Relaxed structures from a DFT study of interstitial P in SiO2 (P3221)

They can include metastable forms and reference structures, such as a clean host or a free molecule. Learned potentials proposed many of the starting structures, and made any amorphous part.

A periodic cell (O48PSi24, atomic moments summing to 0.5 μB), relaxed in r2SCAN:
73
Lattice="-4.9196 -8.521 0 -9.8392 0 0 0 0 -10.8317" pbc="T T T"
Si -8.469 -6.211 -10.814
Si -10.862 -2.062 -10.795
O -6.715 -0.81 -10.723
Si -6.047 -2.272 -10.525
O -12.023 -6.14 -10.263
O -4.503 -2.008 -10.154
O -9.37 -1.941 -10.192
O -7.079 -5.86 -10.085
O -9.518 -6.735 -9.693
O -4.643 -6.724 -9.635
O -2.003 -2.535 -9.592
O -6.976 -2.867 -9.355
Si -10.996 -6.524 -9.065
Si -6.087 -6.462 -8.966
Si -3.475 -2.36 -8.966
Si -8.459 -2.358 -8.916
O -6.625 -7.865 -8.382
O -11.439 -7.88 -8.329
O -4.04 -3.719 -8.318
O -9.081 -3.658 -8.23
O -11 -5.365 -7.942
O -3.493 -1.188 -7.854
O -8.408 -1.114 -7.88
O -6.013 -5.379 -7.773
Si -12.432 -8.468 -7.206
Si -10.09 -4.291 -7.163
Si -5.097 -4.191 -7.191
Si -2.609 -0.001 -7.217
O -8.497 -7.402 -6.581
O -13.361 -7.283 -6.604
O -11.043 -3.137 -6.568
O -5.984 -2.985 -6.595
O -9.18 -4.94 -5.992
O -4.229 -4.754 -5.975
O -1.666 -0.598 -6.048
O -6.614 -0.544 -6.004
Si -3.597 -6.131 -5.465
Si -8.586 -6.314 -5.392
Si -1.181 -2.003 -5.42
Si -6.061 -1.919 -5.379
O -11.942 -5.671 -5.005
O -9.523 -1.814 -4.857
O -7.14 -6.086 -4.721
O -4.615 -1.668 -4.701
O -9.633 -6.836 -4.268
O -4.578 -6.644 -4.286
O -7.064 -2.467 -4.231
O -2.155 -2.48 -4.226
Si -11.106 -6.367 -3.812
Si -6.03 -6.49 -3.613
Si -8.552 -2.257 -3.644
Si -3.592 -2.187 -3.556
O -12.062 -7.631 -3.504
O -9.072 -3.636 -2.991
O -6.385 -7.918 -2.948
O -4.173 -3.525 -2.876
O -10.962 -5.404 -2.518
O -6.008 -5.347 -2.469
O -8.577 -1.096 -2.512
O -3.387 -1.069 -2.413
Si -12.685 -8.266 -2.147
Si -7.309 -8.505 -1.761
Si -10.008 -4.279 -1.843
Si -5.108 -4.216 -1.76
O -13.647 -7.301 -1.258
O -10.932 -3.151 -1.159
P -10.828 -8.499 -1.081
O -8.143 -7.29 -1.126
O -6.103 -3.151 -1.049
O -9.074 -4.902 -0.689
O -4.164 -4.828 -0.595
O -1.506 -0.651 -0.582
Si -3.686 -6.258 -0.018

A periodic cell (O48PSi24, charge +3), relaxed in r2SCAN with forces of up to 0.32 eV/Å left:
73
Lattice="-4.9196 -8.521 0 -9.8392 0 0 0 0 -10.8317" pbc="T T T"
Si -6.086 -2.007 -10.724
O -12.105 -6.409 -10.385
O -7.244 -5.966 -10.053
O -9.597 -1.703 -10.129
Si -11.105 -7.608 -9.972
O -9.615 -7.098 -10.024
O -4.724 -1.639 -9.961
O -4.769 -6.81 -9.768
O -7.171 -2.555 -9.691
O -2.217 -2.475 -9.724
Si -6.184 -6.57 -9.02
Si -8.628 -2.316 -9.012
Si -3.581 -2.186 -8.954
O -11.459 -8.193 -8.532
O -9.162 -3.709 -8.384
O -4.106 -3.662 -8.388
O -6.637 -7.945 -8.342
P -12.67 -5.512 -7.96
O -5.971 -5.458 -7.835
O -8.472 -1.26 -7.779
O -11.261 -5.099 -7.657
O -3.451 -1.237 -7.674
Si -7.41 -0.182 -7.262
Si -5.117 -4.267 -7.241
Si -7.502 -8.512 -7.096
Si -10.009 -4.103 -7.081
O -13.066 -7.323 -6.696
O -8.508 -7.387 -6.537
O -10.779 -2.868 -6.454
O -3.792 -5.005 -6.41
O -5.905 -3.213 -6.402
O -9.19 -4.933 -6.014
O -6.516 -0.698 -6.05
O -1.581 -0.434 -5.905
Si -13.316 -6.345 -5.386
Si -8.571 -6.279 -5.367
Si -5.972 -2.017 -5.292
Si -10.863 -1.794 -5.238
O -7.108 -5.945 -4.784
O -11.938 -6.062 -4.675
O -4.508 -1.719 -4.73
O -9.401 -1.587 -4.57
O -4.661 -6.659 -4.418
O -9.501 -6.8 -4.155
O -6.982 -2.531 -4.156
O -2.032 -2.383 -4.13
Si -6.085 -6.444 -3.646
Si -10.929 -6.539 -3.486
Si -8.436 -2.324 -3.493
Si -3.512 -2.176 -3.536
O -6.461 -7.88 -3.023
O -9.056 -3.709 -2.963
O -4.039 -3.584 -2.945
O -11.473 -7.932 -2.839
O -5.96 -5.309 -2.496
O -3.52 -1.043 -2.389
O -10.948 -5.411 -2.342
O -8.23 -1.377 -2.176
Si -7.447 -8.411 -1.852
Si -10.033 -4.207 -1.766
Si -5.03 -4.175 -1.829
Si -7.57 -0.002 -1.762
O -8.309 -7.132 -1.384
O -13.605 -7.464 -1.315
O -10.936 -2.989 -1.216
O -5.894 -2.95 -1.161
O -4.171 -4.877 -0.635
O -1.686 -0.484 -0.598
O -9.17 -4.793 -0.523
O -6.597 -0.364 -0.319
Si -3.807 -6.354 -0.14
Si -8.566 -6.217 -0.091
Si -1.189 -1.907 -0.022

A periodic cell (O48PSi24, atomic moments summing to 0.5 μB), relaxed in r2SCAN with forces of up to 0.44 eV/Å left:
73
Lattice="-4.9196 -8.521 0 -9.8392 0 0 0 0 -10.8317" pbc="T T T"
Si -6.024 -1.907 -10.725
P -9.836 -0.768 -10.609
O -7.091 -6.225 -10.397
O -11.909 -5.921 -10.141
O -9.297 -2.228 -10.082
O -4.663 -1.529 -9.968
O -4.573 -6.465 -9.723
O -2.316 -2.614 -9.734
O -9.514 -6.781 -9.618
O -6.85 -2.668 -9.554
Si -6.078 -6.461 -9.157
Si -10.967 -6.507 -8.968
Si -8.285 -2.518 -8.862
Si -3.642 -2.203 -8.912
O -11.564 -7.882 -8.372
O -6.448 -7.847 -8.421
O -8.794 -3.886 -8.22
O -4.226 -3.53 -8.213
O -6.172 -5.311 -8.04
O -10.861 -5.442 -7.752
O -8.361 -1.278 -7.826
O -3.348 -1.102 -7.779
Si -7.338 -8.444 -7.215
Si -5.25 -4.282 -7.222
Si -7.517 -0.05 -7.201
Si -9.896 -4.314 -7.124
O -8.251 -7.282 -6.573
O -6.318 -3.249 -6.572
O -10.775 -3.045 -6.649
O -13.435 -7.494 -6.544
O -4.382 -5.039 -6.08
O -6.537 -0.649 -6.064
O -1.443 -0.518 -6.071
O -9.069 -4.87 -5.86
Si -6.103 -2.084 -5.467
Si -10.819 -1.94 -5.468
Si -3.743 -6.359 -5.402
Si -8.524 -6.29 -5.332
O -4.519 -2.108 -5.19
O -9.369 -1.777 -4.791
O -12.141 -6.056 -4.737
O -7.183 -6.053 -4.483
O -9.67 -6.905 -4.401
O -2.032 -2.414 -4.338
O -4.711 -6.885 -4.218
O -6.935 -2.414 -4.118
Si -3.559 -2.13 -3.904
Si -11.044 -6.563 -3.653
Si -8.437 -2.21 -3.541
Si -6.048 -6.475 -3.42
O -3.718 -0.637 -3.299
O -11.472 -7.927 -2.913
O -8.969 -3.572 -2.871
O -3.989 -3.325 -2.927
O -10.837 -5.404 -2.561
O -6.535 -7.752 -2.547
O -5.787 -5.208 -2.459
O -8.465 -1.042 -2.424
Si -7.918 -8.444 -2.056
Si -9.99 -4.258 -1.819
Si -4.901 -4.029 -1.81
Si -12.454 -8.435 -1.736
O -8.801 -7.33 -1.3
O -11.064 -3.22 -1.252
O -13.268 -7.126 -1.23
O -5.854 -2.919 -1.137
O -2.8 -1.148 -1.052
O -3.942 -4.633 -0.658
O -9.113 -4.866 -0.604
O -6.721 -0.566 -0.483
Si -1.696 -2.029 -0.289
Si -8.633 -6.298 -0.053
Si -3.505 -6.047 -0.023

A periodic cell (O48PSi24, charge -1), relaxed in r2SCAN with forces of up to 0.22 eV/Å left:
73
Lattice="-4.9196 -8.521 0 -9.8392 0 0 0 0 -10.8317" pbc="T T T"
Si -8.565 -6.074 -10.787
Si -6.2 -1.999 -10.795
Si -1.121 -1.682 -10.736
O -4.707 -1.852 -10.205
O -7.137 -5.862 -10.062
O -4.606 -6.771 -10.005
O -12.093 -6.014 -9.984
O -9.595 -1.517 -9.918
O -2.179 -2.45 -9.782
O -9.578 -6.766 -9.718
O -7.17 -2.465 -9.591
Si -5.923 -6.482 -9.168
Si -3.61 -2.22 -9.085
Si -11.008 -6.587 -8.982
Si -8.602 -2.251 -8.892
O -6.39 -7.893 -8.488
O -11.477 -8.015 -8.36
O -9.156 -3.655 -8.318
O -3.989 -3.553 -8.287
O -3.498 -1.002 -8.035
O -5.738 -5.438 -7.92
O -10.88 -5.54 -7.744
O -8.456 -1.247 -7.649
Si -7.393 -8.471 -7.374
Si -4.909 -4.278 -7.186
Si -7.503 -0.049 -7.17
Si -10.025 -4.331 -7.124
O -8.277 -7.263 -6.788
O -13.374 -7.402 -6.602
O -10.994 -3.219 -6.468
O -5.9 -3.192 -6.503
O -1.646 -0.658 -6.173
O -9.061 -4.92 -5.958
O -3.947 -4.883 -6.027
O -6.576 -0.664 -6.006
Si -8.45 -6.341 -5.482
Si -13.333 -6.306 -5.414
Si -6.101 -2.062 -5.355
Si -1.202 -2.004 -5.396
O -11.82 -6.297 -4.851
O -7.017 -6.082 -4.8
O -9.585 -1.798 -4.739
O -4.69 -1.687 -4.681
O -9.408 -7.16 -4.463
O -4.528 -6.736 -4.254
O -7.164 -2.642 -4.282
O -2.243 -2.347 -4.215
Si -10.862 -7.048 -3.772
Si -5.988 -6.487 -3.623
Si -8.61 -2.396 -3.584
Si -3.661 -2.069 -3.505
O -11.566 -8.414 -3.245
O -9.194 -3.771 -2.966
O -6.458 -7.85 -2.907
O -4.263 -3.353 -2.772
O -5.986 -5.301 -2.54
O -10.672 -6.275 -2.377
O -8.509 -1.327 -2.377
O -3.516 -0.912 -2.383
P -11.923 -5.127 -2.048
Si -7.55 -0.128 -1.888
Si -7.482 -8.299 -1.738
Si -5.212 -4.142 -1.742
Si -10.142 -4.014 -1.631
O -13.333 -7.416 -1.324
O -8.356 -7.062 -1.22
O -10.637 -2.531 -1.204
O -6.288 -3.108 -1.134
O -6.627 -0.599 -0.632
O -9.158 -4.664 -0.481
O -4.385 -4.739 -0.506
O -1.755 -0.302 -0.436
Si -13.291 -6.109 -0.265

A periodic cell (O108PSi54, charge -1), relaxed in r2SCAN:
163
Lattice="7.3794 -4.2605 -10.8317 0 8.521 -10.8317 7.3794 4.2605 10.8317" pbc="T T T"
O 8.717 5.419 -17.433
Si 6.249 2.085 -16.379
O 7.659 2.39 -15.656
O 7.625 5.96 -15.111
Si 8.688 1.995 -14.474
Si 11.135 6.305 -14.477
Si 6.178 6.193 -14.42
O 8.248 0.614 -13.767
O 5.613 4.826 -13.783
O 10.633 4.918 -13.824
O 8.73 3.173 -13.367
O 6.313 7.315 -13.264
O 11.225 7.42 -13.313
Si 9.67 4.29 -12.685
Si 7.221 0.075 -12.637
Si 4.663 4.53 -12.461
O 6.341 1.293 -12.085
O 8.738 5.431 -12.024
O 4.246 6.006 -11.944
O 10.58 3.645 -11.521
O 8.198 7.95 -11.521
O 8.041 -0.531 -11.381
O 5.68 3.794 -11.402
O 13.046 7.962 -11.439
O 3.235 8.286 -11.309
Si 11.125 2.271 -10.873
Si 6.175 2.357 -10.876
Si 8.665 6.555 -10.864
Si 8.614 -1.923 -10.812
Si 13.531 6.548 -10.823
Si 3.883 6.932 -10.706
O 7.623 2.543 -10.175
O 10.121 6.762 -10.207
O 5.232 7.204 -9.871
O 5.164 1.744 -9.773
O 7.655 -2.527 -9.654
O 10.092 1.752 -9.741
O 7.627 6.097 -9.713
O 2.813 6.199 -9.747
O 12.578 6.086 -9.607
Si 8.648 1.983 -9.067
Si 1.342 6.306 -9.111
Si 6.192 -2.293 -9.004
Si 3.747 1.981 -9.031
Si 11.095 6.273 -9.017
Si 6.255 6.392 -8.919
O 8.139 0.593 -8.422
O 10.573 4.875 -8.407
O 5.649 4.98 -8.425
O 8.224 9.128 -8.387
O 3.231 9.209 -8.399
O 13.044 9.129 -8.309
O 1.331 7.444 -7.956
O 6.251 -1.141 -7.871
O 8.741 3.071 -7.873
O 11.116 7.392 -7.855
O 3.925 3.07 -7.844
O 6.486 7.332 -7.629
Si 2.275 8.557 -7.272
Si 7.195 0.006 -7.246
Si 9.647 4.241 -7.242
Si 4.786 4.281 -7.248
Si 12.096 8.474 -7.165
Si 7.414 8.544 -7.118
O 13.8 5.403 -6.844
O 11.31 1.213 -6.704
O 6.288 1.185 -6.626
O 3.792 5.378 -6.605
O 8.676 5.375 -6.628
O 11.182 9.609 -6.482
O 6.508 9.708 -6.477
O 3.224 -0.648 -6.056
O 8.101 -0.622 -6.063
O 10.603 3.634 -6.088
O 0.829 3.653 -6.124
O 5.771 3.711 -6.092
O 3.205 7.896 -6.126
O 13 7.753 -6.033
O 8.429 7.95 -6.01
Si 11.145 2.243 -5.47
Si 1.318 2.273 -5.457
Si 6.25 2.306 -5.46
Si 3.751 6.526 -5.471
Si 3.719 -2.012 -5.36
Si 8.626 -2.004 -5.417
Si 8.764 6.476 -5.433
O 10.276 6.443 -4.883
O 5.228 6.761 -4.877
O 10.083 -1.746 -4.777
O 2.78 2.504 -4.821
O 7.71 2.507 -4.808
O 12.583 2.485 -4.783
O 5.18 -1.764 -4.731
O 12.683 5.535 -4.513
O 10.125 1.645 -4.363
O 5.243 1.807 -4.296
O 2.778 6.051 -4.274
O 7.699 6.09 -4.283
O 5.2 10.372 -4.325
O 10.057 10.352 -4.204
Si 11.238 5.688 -3.823
Si 8.688 1.9 -3.669
Si 3.786 2.038 -3.652
Si 6.221 6.312 -3.682
Si 13.613 2.049 -3.619
Si 8.631 10.665 -3.529
O 10.546 4.31 -3.316
O 8.128 0.494 -3.114
O 3.262 0.674 -2.969
O 5.716 4.926 -3.027
O 13.127 0.663 -2.944
O 7.914 9.359 -2.946
O 6.179 7.46 -2.555
O 3.844 3.169 -2.504
O 13.671 3.192 -2.474
O 8.715 2.881 -2.378
O 11.42 6.479 -2.44
O 8.827 11.71 -2.307
P 10.257 7.689 -2.068
Si 7.236 -0.024 -1.869
Si 9.687 4.104 -1.931
Si 4.792 4.301 -1.861
Si 12.153 0.034 -1.817
Si 2.321 0.163 -1.756
Si 7.033 8.612 -1.816
O 8.842 5.356 -1.4
O 6.312 1.146 -1.247
O 11.186 1.164 -1.205
O 1.319 1.319 -1.238
O 3.835 5.417 -1.209
O 6.041 9.719 -1.175
O 5.736 3.65 -0.725
O 10.662 3.651 -0.713
O 7.876 7.986 -0.604
Si 8.845 6.652 -0.331
Si 6.227 2.261 -0.076
Si 11.145 2.276 -0.033
O 7.658 2.458 0.628
O 12.6 2.452 0.633
O 2.698 2.581 0.646
O 5.186 6.781 0.603
O 7.653 10.968 0.575
O 7.702 5.924 0.747
O 10.014 6.778 0.81
O 5.172 1.782 1.051
O 10.137 1.793 1.13
Si 6.372 6.217 1.564
Si 8.683 2.005 1.782
Si 3.749 2.054 1.751
O 5.811 4.872 2.303
O 8.386 9.133 2.361
O 10.69 4.834 2.47
O 6.532 7.317 2.755
O 8.743 3.122 2.946
O 3.893 3.176 2.9
Si 7.381 8.486 3.439
Si 4.864 4.324 3.486
Si 9.702 4.246 3.597
O 8.764 5.396 4.23
O 5.76 3.698 4.676
Si 6.281 2.375 5.426
O 7.663 2.765 6.159
O 7.687 6.085 6.554

A periodic cell (O48PSi24, atomic moments summing to 0.5 μB), relaxed in r2SCAN with forces of up to 0.30 eV/Å left:
73
Lattice="-4.9196 -8.521 0 -9.8392 0 0 0 0 -10.8317" pbc="T T T"
Si -10.937 -2.104 -10.646
O -4.512 -1.771 -10.305
O -11.977 -5.898 -10.249
O -7.075 -5.901 -10.246
O -9.424 -1.898 -10.131
O -9.516 -6.741 -9.809
O -6.936 -2.527 -9.666
O -4.632 -6.573 -9.647
O -2.059 -2.267 -9.375
Si -10.957 -6.472 -9.148
Si -6.114 -6.378 -9.036
Si -8.38 -2.336 -8.975
Si -3.618 -2.17 -9.016
O -11.581 -7.87 -8.657
O -6.695 -7.748 -8.397
O -4.102 -3.596 -8.44
O -8.85 -3.725 -8.298
O -10.817 -5.434 -7.916
O -6.081 -5.245 -7.875
O -3.711 -1.016 -7.885
O -8.313 -1.19 -7.828
Si -12.365 -8.429 -7.369
Si -7.594 -8.463 -7.252
Si -5.061 -4.152 -7.268
Si -9.901 -4.307 -7.209
O -13.325 -7.307 -6.726
O -10.822 -3.105 -6.671
O -5.853 -2.88 -6.657
O -8.543 -7.399 -6.511
O -6.285 -0.286 -6.305
O -1.671 -0.631 -6.193
O -4.168 -4.837 -6.114
O -9.121 -4.947 -5.945
Si -5.731 -1.626 -5.638
Si -3.646 -6.242 -5.518
Si -10.968 -1.99 -5.515
Si -8.662 -6.354 -5.298
O -4.278 -1.519 -4.968
O -12.08 -5.98 -4.775
O -9.57 -1.681 -4.771
O -7.225 -6.223 -4.599
O -4.684 -6.84 -4.444
O -2.111 -2.579 -4.377
O -6.689 -1.879 -4.362
O -9.701 -6.805 -4.143
P -7.145 -3.425 -4.008
Si -3.532 -2.258 -3.72
Si -6.044 -6.682 -3.61
Si -11.197 -6.594 -3.567
Si -8.949 -2.373 -3.43
O -4.212 -3.619 -3.155
O -11.804 -7.988 -3.053
O -6.428 -8.102 -2.962
O -9.957 -3.497 -2.894
O -3.444 -1.258 -2.454
O -5.861 -5.602 -2.422
O -11.221 -5.622 -2.267
O -8.669 -1.245 -2.3
Si -5.021 -4.31 -1.919
Si -2.466 -0.158 -1.797
Si -7.657 -0.101 -1.784
Si -10.34 -4.421 -1.657
O -8.278 -7.505 -1.155
O -5.954 -3.215 -1.186
O -13.423 -7.478 -1.024
O -9.025 -5.002 -0.917
O -4.007 -4.868 -0.795
O -1.53 -0.817 -0.669
O -6.573 -0.711 -0.747
O -11.133 -3.467 -0.647
Si -8.469 -6.289 -0.119
Si -5.996 -2.051 -0.067
Si -3.601 -6.215 -0.018

A periodic cell (O108PSi54, atomic moments summing to 0.5 μB), relaxed in r2SCAN:
163
Lattice="7.3794 -4.2605 -10.8317 0 8.521 -10.8317 7.3794 4.2605 10.8317" pbc="T T T"
O 8.996 5.682 -17.501
O 5.639 3.559 -16.834
Si 6.114 2.18 -16.145
O 7.604 2.303 -15.546
O 8.086 6.692 -15.264
P 7.58 5.162 -14.901
Si 11.251 6.322 -14.503
Si 8.712 1.883 -14.445
Si 5.805 6.193 -14.233
O 10.541 4.962 -13.994
O 8.247 0.501 -13.763
O 4.8 5.102 -13.629
O 8.882 2.995 -13.279
O 11.239 7.35 -13.255
O 6.142 7.359 -13.168
Si 9.754 4.255 -12.758
Si 7.259 -0.061 -12.617
Si 4.308 4.16 -12.44
O 6.356 1.118 -11.995
O 8.819 5.332 -12.004
O 10.825 3.697 -11.677
O 5.573 3.596 -11.612
O 8.179 7.847 -11.55
O 8.168 -0.697 -11.451
O 3.404 5.088 -11.49
O 3.227 7.743 -11.517
O 13.115 7.895 -11.466
Si 6.203 2.296 -10.903
Si 8.712 6.485 -10.878
Si 3.642 6.451 -10.652
O 7.645 2.731 -10.32
O 5.185 6.634 -10.217
O 10.156 6.753 -10.209
O 10.108 1.94 -9.805
O 5.241 1.781 -9.705
O 7.692 6 -9.722
O 12.619 6.025 -9.652
O 7.751 -2.566 -9.639
O 2.744 6.269 -9.328
Si 8.641 2.154 -9.186
Si 3.776 1.989 -9.06
Si 6.238 6.211 -9.065
Si 6.313 -2.285 -8.967
Si 11.151 6.273 -9.03
Si 1.21 6.418 -8.867
O 8.022 0.752 -8.689
O 5.766 4.824 -8.391
O 10.632 4.896 -8.372
O 3.325 9.099 -8.435
O 8.148 9.149 -8.419
O 13.171 9.123 -8.303
O 3.832 3.115 -7.901
O 8.721 3.155 -7.922
O 6.293 7.359 -7.925
O 11.213 7.415 -7.889
O 6.469 -1.159 -7.811
O 1.192 7.616 -7.778
Si 7.345 0.123 -7.368
Si 7.207 8.514 -7.269
Si 4.78 4.244 -7.248
Si 9.666 4.269 -7.237
Si 12.168 8.513 -7.193
Si 2.338 8.622 -7.242
O 3.861 5.424 -6.653
O 11.234 1.147 -6.589
O 6.382 1.162 -6.604
O 8.726 5.416 -6.607
O 6.255 9.644 -6.618
O 11.264 9.702 -6.596
O 8.588 -0.257 -6.394
O 13.474 5.28 -6.438
O 3.184 -0.593 -6.082
O 5.667 3.625 -6.052
O 10.558 3.617 -6.06
O 3.201 7.906 -6.082
O 8.14 7.91 -6.093
O 0.738 3.648 -6.017
Si 9.104 -1.585 -5.666
Si 3.748 6.517 -5.475
Si 3.718 -1.966 -5.439
Si 1.278 2.25 -5.422
Si 11.105 2.245 -5.411
Si 6.228 2.253 -5.42
Si 8.649 6.529 -5.44
O 10.552 -1.504 -4.969
O 2.734 2.454 -4.764
O 10.101 6.743 -4.771
O 5.188 6.779 -4.802
O 5.114 -1.645 -4.704
O 7.655 2.55 -4.731
O 12.552 2.506 -4.745
O 5.203 1.702 -4.299
O 10.096 1.714 -4.262
O 2.746 5.941 -4.349
O 7.643 6.033 -4.281
O 10.082 10.239 -4.331
O 5.359 10.254 -4.197
O 12.516 6.089 -4.074
Si 8.652 10.491 -3.66
Si 3.76 1.944 -3.621
Si 8.643 1.953 -3.597
Si 13.581 1.981 -3.615
Si 6.183 6.261 -3.64
Si 10.998 6.201 -3.543
O 3.254 0.562 -2.961
O 8.056 0.569 -3.028
O 13.07 0.593 -2.978
O 10.508 4.754 -3.026
O 5.676 4.863 -3.022
O 8.119 9.112 -3.012
O 3.852 3.067 -2.459
O 6.237 7.373 -2.468
O 8.722 11.6 -2.489
O 8.744 2.977 -2.351
O 13.673 3.084 -2.436
O 10.868 7.202 -2.274
Si 2.31 -0.083 -1.817
Si 7.176 -0.044 -1.821
Si 12.167 -0.013 -1.786
Si 4.775 4.233 -1.838
Si 9.669 4.161 -1.773
Si 7.207 8.493 -1.828
O 3.844 5.378 -1.191
O 1.401 1.064 -1.142
O 6.3 1.129 -1.147
O 11.257 1.132 -1.119
O 8.725 5.298 -1.131
O 6.323 9.652 -1.139
O 5.739 3.646 -0.681
O 8.14 7.825 -0.694
O 10.685 3.624 -0.631
Si 3.82 6.573 -0.104
Si 1.347 2.194 0.008
Si 6.274 2.277 -0.021
Si 11.204 2.252 0.047
Si 8.68 6.468 -0.021
Si 6.249 10.775 0.015
O 2.821 2.459 0.608
O 7.749 2.512 0.583
O 10.146 6.725 0.604
O 5.257 6.754 0.603
O 12.656 2.477 0.721
O 7.698 11.045 0.67
O 5.303 1.804 1.182
O 10.184 1.762 1.201
O 7.704 6.013 1.184
Si 3.824 1.988 1.784
Si 8.702 2.005 1.785
Si 6.233 6.258 1.791
O 5.696 4.877 2.422
O 10.631 4.869 2.421
O 8.05 9.312 2.615
O 3.835 3.115 2.95
O 8.72 3.137 2.936
O 6.285 7.381 2.951
Si 4.779 4.258 3.598
Si 9.655 4.284 3.572
Si 7.137 8.528 3.689
O 8.728 5.446 4.195
O 5.722 3.63 4.746
Si 6.25 2.247 5.378
O 7.716 2.504 5.973
O 7.646 5.981 6.553

A periodic cell (O48PSi24, atomic moments summing to 0.6 μB), relaxed in r2SCAN with forces of up to 0.23 eV/Å left:
73
Lattice="-4.9196 -8.521 0 -9.8392 0 0 0 0 -10.8317" pbc="T T T"
Si -3.626 -6.276 -10.812
Si -8.491 -6.22 -10.83
Si -6.11 -2.065 -10.663
O -7.035 -6.054 -10.16
O -11.987 -6.016 -10.223
O -9.493 -1.643 -10.233
O -4.634 -1.769 -10.114
O -9.524 -6.749 -9.705
O -2.133 -2.397 -9.679
O -4.576 -6.822 -9.63
O -7.097 -2.636 -9.524
Si -10.99 -6.546 -9.059
Si -6.038 -6.588 -9.003
Si -3.585 -2.261 -8.987
Si -8.586 -2.24 -9.027
O -11.522 -7.945 -8.472
O -9.274 -3.593 -8.515
O -6.578 -7.975 -8.385
O -4.088 -3.671 -8.392
O -8.515 -1.137 -7.853
O -10.928 -5.475 -7.846
O -5.934 -5.488 -7.837
O -3.542 -1.168 -7.798
Si -10.029 -4.268 -7.27
Si -7.481 -0.041 -7.26
Si -4.977 -4.349 -7.212
Si -2.586 -0.024 -7.188
O -13.245 -7.379 -6.57
O -8.389 -7.346 -6.562
O -5.969 -3.291 -6.524
O -10.959 -3.18 -6.533
O -8.885 -4.79 -6.254
O -6.439 -0.78 -6.284
O -3.971 -4.918 -6.109
O -1.664 -0.652 -6.023
Si -8.32 -6.105 -5.527
Si -6.043 -2.099 -5.456
Si -13.267 -6.268 -5.39
Si -10.992 -2.042 -5.385
O -6.834 -5.922 -4.942
O -11.792 -5.813 -4.856
O -9.537 -1.81 -4.752
O -4.592 -1.826 -4.793
O -12.597 -8.395 -4.258
O -7.063 -2.515 -4.258
O -4.455 -6.546 -4.168
O -9.253 -6.385 -4.241
O -2.138 -2.524 -4.199
Si -5.966 -6.4 -3.657
Si -10.754 -6.243 -3.701
Si -8.522 -2.273 -3.593
Si -3.597 -2.232 -3.59
P -11.411 -8.278 -3.282
O -6.537 -7.786 -3.037
O -9.027 -3.7 -3.005
O -4.121 -3.553 -2.844
O -6.053 -5.298 -2.471
O -3.521 -1.013 -2.527
O -10.872 -5.36 -2.364
O -8.577 -1.369 -2.222
Si -7.476 -8.414 -1.878
Si -9.918 -4.198 -1.758
Si -5.101 -4.216 -1.753
Si -7.692 -0.205 -1.537
O -8.425 -7.285 -1.217
O -13.461 -7.423 -1.132
O -10.878 -3.06 -1.147
O -6.037 -3.088 -1.077
O -1.65 -0.546 -0.706
O -4.198 -4.91 -0.607
O -8.978 -4.798 -0.587
O -6.77 -0.669 -0.309
Si -1.127 -1.909 -0.019

A periodic cell (O48PSi24, net moment 1 μB), relaxed in HSE06:
73
Lattice="-4.9196 -8.521 0 -9.8392 0 0 0 0 -10.8317" pbc="T T T"
Si -10.94 -2.114 -10.644
O -4.53 -1.774 -10.295
O -11.998 -5.895 -10.241
O -7.09 -5.904 -10.236
O -9.437 -1.899 -10.114
O -9.535 -6.736 -9.824
O -4.646 -6.579 -9.658
O -6.949 -2.528 -9.671
O -2.071 -2.262 -9.381
Si -10.964 -6.458 -9.152
Si -6.119 -6.374 -9.037
Si -8.384 -2.327 -8.97
Si -3.624 -2.162 -9.016
O -11.575 -7.853 -8.65
O -6.688 -7.736 -8.382
O -4.088 -3.588 -8.434
O -8.84 -3.712 -8.283
O -10.811 -5.416 -7.93
O -6.068 -5.236 -7.889
O -3.705 -1.003 -7.896
O -8.302 -1.181 -7.831
Si -12.349 -8.429 -7.369
Si -7.587 -8.465 -7.25
Si -5.045 -4.159 -7.272
Si -9.892 -4.304 -7.209
O -13.31 -7.324 -6.708
O -10.815 -3.113 -6.659
O -5.84 -2.899 -6.651
O -8.537 -7.411 -6.502
O -6.264 -0.3 -6.325
O -1.671 -0.647 -6.199
O -4.161 -4.855 -6.122
O -9.115 -4.956 -5.955
Si -5.726 -1.638 -5.647
Si -3.65 -6.254 -5.514
Si -10.971 -1.997 -5.51
Si -8.667 -6.358 -5.302
O -4.284 -1.521 -4.964
O -12.097 -5.986 -4.756
O -9.586 -1.674 -4.753
O -7.239 -6.216 -4.595
O -4.704 -6.84 -4.455
O -2.119 -2.588 -4.382
O -6.705 -1.883 -4.394
O -9.715 -6.805 -4.159
P -7.16 -3.421 -4.01
Si -3.533 -2.25 -3.723
Si -6.053 -6.666 -3.613
Si -11.198 -6.592 -3.563
Si -8.949 -2.363 -3.424
O -4.212 -3.604 -3.154
O -11.794 -7.984 -3.04
O -6.419 -8.081 -2.948
O -9.955 -3.48 -2.877
O -3.431 -1.243 -2.47
O -5.86 -5.581 -2.438
O -11.208 -5.615 -2.272
O -8.672 -1.232 -2.3
Si -5.021 -4.301 -1.926
Si -2.454 -0.157 -1.797
Si -7.653 -0.101 -1.78
Si -10.326 -4.423 -1.652
O -5.953 -3.222 -1.177
O -8.269 -7.518 -1.144
O -13.416 -7.486 -1.015
O -9.011 -5.016 -0.93
O -4.014 -4.879 -0.811
O -6.571 -0.724 -0.755
O -1.522 -0.834 -0.68
O -11.119 -3.486 -0.626
Si -8.473 -6.298 -0.12
Si -6.005 -2.058 -0.064
Si -3.611 -6.219 -0.021
